Calculated properties

[DFT (PBEsol)] Lu4SiSe3 [I4/mmm, no. 139]: density of states within about 0.2 eV of the Fermi energy = 0.308 states/eV per atom
[MS1] C5H5N3S [P-1, no. 2] (remark: doubtful): mh* (harmonic average over directions) = 5.328 mₑ
[BEEF-vdW] Pd5AuBi4 [Immm, no. 71], at a pressure of 6 GPa: mean atomic volume = 21.1 Å3/atom
[r2SCAN meta-GGA] SiO2 [P212121, no. 19], +2% (010) biaxial strain, out-of-plane dimension fixed: mh* (harmonic average over directions) = 1.763 mₑ
[EAM (force field)] Fe [Fm-3m, no. 225], +1% uniaxial deformation along [111]: energy difference ΔE with respect to the unstrained lattice = 0.084 meV atom⁻¹, uniaxial stress (+ tensile, − compressive) = 0.193 GPa
[r2SCAN meta-GGA] CsAg2P [I41/amd, no. 141]: density = 4.296 g cm⁻³, mean nearest-neighbour distance = 2.695 angstrom, unit cell dimension a = 8.488 angstrom, unit-cell parameter c = 8.147 angstrom, average Ag-site bond length (2 nearest neighbors) = 2.354 angstrom
[PET-MAD-S 1.6 (machine-learned potential)] ZnP2 [Pna21, no. 33]: bulk modulus K = 71 GPa [experimental value: ZnP2 (P43212): bulk modulus = 63.6 GPa (by ultrasound, on a single crystal)]
[SevenNet-0 (machine-learned potential)] Y2Pt4ZnGa3 [P-4m2, no. 115]: formation energy = -0.95 eV per atom
[DFT (PBEsol)] pyrite-type PtO2, +1.2% biaxial strain parallel to (111): mean atomic volume = 10.0 Å3/atom
[r2SCAN meta-GGA] Pt5Au3 [R-3m] (remark: doubtful): density of states within about 0.2 eV of the Fermi energy = 0.810 states/eV per atom
[HSE06 hybrid DFT] Ta4Ru2NiAl9 [P4mm] (remark: without LO-TO splitting): maximum zone-center phonon frequency (no LO-TO splitting) = 391 cm⁻¹
[PBE0] ordered GaSe0.5S0.5 [P2/m, no. 10]: computed bandgap energy = 2.73 eV